DFT results

| formula | symmetry | case | theory | remark | result | expt. |
|---|---|---|---|---|---|---|
| KLiO6Ta2 | #146 | - | revPBE | - | calculated direct gap E_g,dir 2.929 eV | - |
| GaP | F-43m | on the lattice of InP | GGA-PBE | - | longitudinal sound speed in the polycrystalline material 4.423 km/s; polycrystalline shear wave velocity 3.205 km/s; Debye temperature derived from elastic moduli 345.8 K | unstrained GaP (zincblende, F-43m): Debye temperature 445 K |
| S2SnZn | #6 | - | MACE-MPA-0 (machine-learned potential) | - | bulk modulus B 39 GPa | - |
| tetragonal NaNbO3 | #127 | biaxial ε_∥ = +1%, (110) plane | GGA-PBEsol | doubtful | orientationally averaged effective hole mass (harmonic average) 1.631 m0 | - |
| LaMg2NbO6 | #225 | - | SevenNet-l3i5 (machine-learned potential) | - | formation enthalpy -2.03 eV/atom | - |
| AsFTl4 | #166 | - | GGA-PBEsol | - | formation enthalpy -0.42 eV/atom | - |
| ClF2La2Sb | #99 | - | GGA-PBE | - | cell volume per atom 22.6 Å³/atom | - |
| L12 FeNi3 | #221 | +2% (001) biaxial strain, out-of-plane dimension fixed | GGA-PBEsol | - | magnetic moment per atom 1.18 Bohr magnetons per atom | unstrained Fe0.25Ni0.75 (Pm-3m): saturation moment per atom 1.22 μB (single crystal, 300 K, atomically ordered, volume magnetization) |
| Cr3Pd7Au2 | Pmmn | - | GGA-PBE | - | largest local spin magnetic moment μ_spin 3.290 μB | - |
| Re3S3Sb2 | #189 | - | GGA-PBE | - | cell volume per atom 18.6 Å³/atom | - |
| RhZr | #221 | - | GGA-PBE | - | bulk modulus B 165 GPa | - |
| CuSi4Ti2Zn | #115 | biaxial ε_∥ = +3.6%, (110) plane | PET-OMAD-S (machine-learned potential) | - | cell volume per atom 14.3 Å³/atom | - |
| Mg6SeTe5 | #8 | - | GGA-PBEsol | without LO-TO splitting | maximum zone-center phonon frequency (no LO-TO splitting) 279 cm-1 | - |
| GaSb | - | biaxial ε_∥ = +4.5%, (001) plane | vdW-DF2 | - | cell volume per atom 35.5 Å³/atom | - |
| Al | - | - | GGA-PBE | - | D(E) averaged from about 0.2 eV below to about 0.2 eV above E_F 0.392 states/eV per atom; mean magnitude of the group velocity on the Fermi surface 14.95 10⁵ m/s; shear modulus (VRH average) 31.48 GPa; Young's modulus (Voigt–Reuss–Hill average) 83.31 GPa; C11 114.4 GPa; C12 60.73 GPa | shear modulus 25.5 GPa (fcc), Young's modulus 70 GPa (bulk), C11 108 GPa (fcc), C12 60.9 GPa (fcc, single crystal) |
| GeSi2N4 | Pm | +2% biaxial strain in the (001) plane | GGA-PBE | - | orientationally averaged effective hole mass (harmonic average) 1.157 m0; mean in-plane stress σ_∥ (positive = tensile) 7.835 GPa | - |
| spinel CdIn2O4 | #227 | +2.4% (001) biaxial strain, out-of-plane dimension fixed | GLLB-SC | - | calculated E_gap 2.35 eV | - |
| SeTeW | - | nanosheet, +2.4% equibiaxial in-plane strain | Stillinger-Weber (force field) | without LO-TO splitting | maximum zone-center phonon frequency (no LO-TO splitting) 344 cm-1 | - |
| N2Se2VW | #123 | +3% (001) biaxial strain, out-of-plane dimension fixed | r2SCAN+rVV10 | - | magnetic moment per atom 0.30 Bohr magnetons per atom | - |
| 21R-CSi | - | biaxial ε_∥ = +1.6%, (0001) plane | Tersoff (force field) | - | cell volume per atom 10.7 Å³/atom | unstrained CSi (P3m1): volume 10.35 Å³/atom (diffraction) |
| AgCu5Sn2 | #25 | biaxial ε_∥ = +0.8%, (001) plane | PET-OMAD-S (machine-learned potential) | - | energy relative to the unstrained structure 0.698 meV per atom; mean in-plane stress σ_∥ (positive = tensile) 0.930 GPa | - |
| O6SnSr2Zr | #25 | keeping the Ca2ZrSnO6 lattice | GGA-PBEsol | - | m_e* 0.34 m0 | - |
| PbMg3S2Se2 | Cmmm | - | AM05 | - | cell volume per atom 21.7 Å³/atom | - |
| elpasolite Cl6Cs2LaLi | #225 | P = 3 GPa | GGA-PBE | - | static dielectric constant ε_0 8.6 | - |
| famatinite Ga0.75Al0.25As | - | - | MACE-MPA-0 (machine-learned potential) | without LO-TO splitting | maximum zone-center phonon frequency (no LO-TO splitting) 329 cm-1 | - |
| Ag2F12HfMo | #65 | P = 1.5 GPa | r2SCAN meta-GGA | doubtful: the gap is so narrow that the bands may be crossed or inverted | calculated direct gap E_g,dir 0.024 eV | - |
| CuIn2LiSe4 | #82 | -1.5% (001) biaxial strain, out-of-plane dimension fixed | GGA-PBEsol | - | avg. NN distance r_NN 2.444 angstrom; shortest center-to-vertex distance in the In coordination polyhedron 2.585 angstrom; d_max from In to its first coordination shell 2.587 angstrom | - |
| GeSe | - | nanosheet | GGA-PBE | - | ionization potential (IP) 4.35 eV | - |
| Ag3Pt | #221 | - | GGA-PBEsol | - | bulk modulus B 153 GPa | - |
| MnClI | - | sheet | GGA-PBE | not the ground state | largest local spin magnetic moment μ_spin 4.284 μB | - |
| ordered In0.5Ga0.5Se | - | nanosheet | SCAN | doubtful: the cell isn't fully relaxed | calculated direct gap E_g,dir 1.950 eV | - |
| ZrTiSiGe | Pmmm | +3% uniaxial strain along [001], other dimensions held | GGA-PBEsol | - | calculated E_gap 0.00 eV | - |